## Sn(SO3)2 (No. 205), non-spin-polarized
hybrid DFT (HSE06) results
calculated E_g (direct): 4.66 eV
density ρ: 3.58 g/cm^3

## Ag3PS4 (No. 31)
hybrid DFT (HSE06) results
calculated E_g (direct): 2.21 eV
density ρ: 4.56 g/cm^3
decomposition energy ΔE_d (compound minus competing phases): -30 meV atom⁻¹
experiment: band gap = 2.43 eV (powder, diffuse reflectance)

## YTa(PO4)2(SO4) (No. 9)
hybrid DFT (HSE06) results
calculated E_g (direct): 4.80 eV
calculated band gap with SOC: 4.76 eV

## α-BaZrF6
hybrid DFT (HSE06) results
calculated E_g (direct): 8.80 eV

## PrCdAsO (No. 129)
HSE06+D3 results
remark: 4f levels left out
calculated E_g (direct): 1.91 eV
calculated band gap with SOC: 1.76 eV

## sodium tin nitride (NaSnN) (No. 186)
HSE06+D3 results
calculated E_g (direct): 2.49 eV
calculated band gap with SOC: 1.98 eV
density ρ: 5.25 g/cm^3
decomposition energy ΔE_d (compound minus competing phases): 17 meV atom⁻¹

## Hg3SeS2 (No. 5)
hybrid DFT (HSE06) results
calculated E_g (direct): 2.09 eV

## KSrCeBiO6 (No. 2)
DFT (r2SCAN) results
calculated E_g (direct): 2.30 eV